Simulation summary

Task: estimate the LC-ωPBE result for rock-salt BaO (space group Fm$\bar{3}$m) (with r2SCAN cell and atomic positions).
Answer: calculated least direct gap 8.55 eV
Measurements on BaO (Fm-3m) find a smallest direct gap of 3.98 eV (NaCl type, single crystal, 2 K, direct gap at X point).

Task: estimate the G0W0@PBE result for rock-salt LiH (with r2SCAN cell and atomic positions).
Answer: calculated least direct gap 5.01 eV

Q: What does DFT-HSE06 give for Bi2Fe4O9 (space group Pbam)?
A: The calculated least direct gap is 3.60 eV.
When Bi2Fe4O9 (Pbam) is measured, the smallest direct gap is 2.8 eV (film, optical).

Task: estimate the MS2 result for KGaSnSe$_4$ (potassium gallium tin selenide) (space group I222).
Answer: calculated least direct gap 2.14 eV
When KGaSnSe4 (γ, cubic, Pa-3) is measured, the band gap is 2.1 eV.

Task: estimate the HSE06 with spin-orbit coupling result for Cs$_2$CuNbSe$_4$ (cesium copper niobium selenide) (space group Fddd) (geometry optimized at the r²SCAN+rVV10 level).
Answer: calculated least direct gap 2.89 eV

Q: What does HSEsol give for hexagonal GeO$_2$?
A: The calculated least direct gap is 5.63 eV.
Measurements on GeO2 (P3121) find a band gap of 6.6 eV (hexagonal, quartz type).

Q: What does G0W0@HSE06 give for cubic BP (with r2SCAN cell and atomic positions)?
A: The calculated least direct gap is 4.76 eV.
In the lab, BP (F-43m) shows a smallest direct gap of 4.25 eV (film, photo- and electroreflectance).

Q: What does r2SCAN0 give for dimorphite (As$_4$S$_3$)?
A: The calculated least direct gap is 3.90 eV.

Task: estimate the BLYP result for Cs2MgGe3Se8 (space group P212121) (remark: it relaxed far from the starting structure).
Answer: calculated least direct gap 1.39 eV
In experiments on it, the band gap is 2.04 eV (orthorhombic).

Q: What does PBE0 give for MnPSe$_3$ (space group R$\bar{3}$)?
A: The calculated least direct gap is 3.31 eV.
In experiments on it, the band gap is 2.29 eV (295 K, optical transmission).

Q: What does G0W0@HSE06 give for alpha-MnS (space group Fm-3m) (on the r2SCAN structure)?
A: The calculated least direct gap is 3.91 eV.

Task: estimate the r2SCANh result for sulvanite Cu$_3$NbS$_4$ (with r2SCAN cell and atomic positions).
Answer: calculated least direct gap 2.94 eV

Q: What does B3LYP give for Ba$_2$SmInTe$_5$ (barium samarium indium telluride) (space group Cmc2$_1$) (geometry optimized at the r²SCAN+rVV10 level) (remark: 4f levels left out)?
A: The calculated least direct gap is 1.68 eV.

Q: What does DFT-PBEsol give for spinel Na$_2$WO$_4$?
A: The calculated least direct gap is 4.98 eV.

Q: What does an optimally tuned hybrid with spin-orbit coupling give for LiGaSe2 (space group Pna21) (on the r2SCAN structure)?
A: The calculated least direct gap is 3.76 eV.
As measured, it has a band gap of 3.3 eV (powder, diffuse reflectance).

Task: estimate the CAM-B3LYP result for CsCuS$_6$ (cesium copper sulfide) (space group P$\bar{1}$) (geometry optimized at the r²SCAN+rVV10 level).
Answer: calculated least direct gap 4.89 eV
In experiments on it, the band gap is 2.2 eV.

Task: estimate the HSEsol result for delafossite LaCuO$_2$.
Answer: calculated least direct gap 3.92 eV

Q: What does PBE0 give for CsYCdSe$_3$ (cesium yttrium cadmium selenide) (space group Cmcm)?
A: The calculated least direct gap is 3.75 eV.
Measurements on it find an optical gap of 2.54 eV (for light along the 11.1 Å axis, at an unstated temperature, by optical absorption, on a single crystal).

Q: What does r2SCAN0 give for Tl3TaS4 (space group I-43m)?
A: The calculated least direct gap is 4.28 eV.
Experiment gives it a band gap of 2.7 eV (optical absorption edge).

Task: estimate the optB86b-vdW result for ZrCl$_4$ (zirconium chloride) (space group P2/c).
Answer: calculated least direct gap 3.51 eV

Task: estimate the PBE0 result for Ba2NiWO6 (space group Fm-3m).
Answer: calculated least direct gap 5.49 eV
In experiments on it, the band gap is 3.2 eV (powder, UV-visible diffuse reflectance).

Q: What does BEEF-vdW give for Cs$_2$Ag$_2$TiS$_4$ (cesium silver titanium sulfide) (space group P4$_2$/mcm)?
A: The calculated least direct gap is 1.90 eV.

Q: What does G0W0@r2SCAN give for perovskite BaZrS3 (space group Pnma) (on the r2SCAN+rVV10 structure)?
A: The calculated least direct gap is 2.14 eV.
Experimentally, it has a band gap of 1.85 eV (distorted perovskite, ceramic, optical measurement).

Task: estimate the rVV10 result for Fe$_2$BP$_3$O$_{12}$ (space group P6$_3$/m).
Answer: calculated least direct gap 1.23 eV

Q: What does mTASK give for CsTbCdSe3 (space group Cmcm) (on the r2SCAN+rVV10 structure) (remark: 4f levels left out)?
A: The calculated least direct gap is 3.93 eV.
Experimentally, it has a band gap of 2.6 eV (single crystal, (001) face).

Q: What does DFT-HSE06 give for Li2WO3(TeO3) (space group P21/c) (on the r2SCAN structure)?
A: The calculated least direct gap is 4.92 eV.

Q: What does RPBE give for GdAlO$_3$ perovskite?
A: The calculated least direct gap is 3.31 eV.
As measured, it has an optical gap of 7.08 eV (host exciton energy).

Task: estimate the LC-ωPBE result for Ba$_2$GdInTe$_5$ (barium gadolinium indium telluride) (space group Cmc2$_1$) (geometry optimized at the r²SCAN+rVV10 level).
Answer: calculated least direct gap 5.67 eV

Q: What does QSGW with the vertex give for Tl$_4$PbTe$_3$ (thallium lead telluride) (space group I4/mcm) (geometry optimized at the r²SCAN+rVV10 level)?
A: The calculated least direct gap is 0.80 eV.
Experimentally, Tl4PbTe3 (I4/mcm) has a band gap of 0.19 eV (tetragonal, single crystal, ellipsometry / UV-vis diffuse reflectance).

Task: estimate the r2SCAN, corrected for spin-orbit coupling result for Zn2MoO4(TeO3) (space group P21).
Answer: calculated least direct gap 3.84 eV

Task: estimate the HSEsol result for grossite (CaAl$_4$O$_7$).
Answer: calculated least direct gap 5.86 eV

Q: What does OFR2 give for tetradymite-type Sb$_2$Te$_2$Se?
A: The calculated least direct gap is 0.09 eV.
Experimentally, it has a band gap of 0.34 eV (296 K, optical transmission).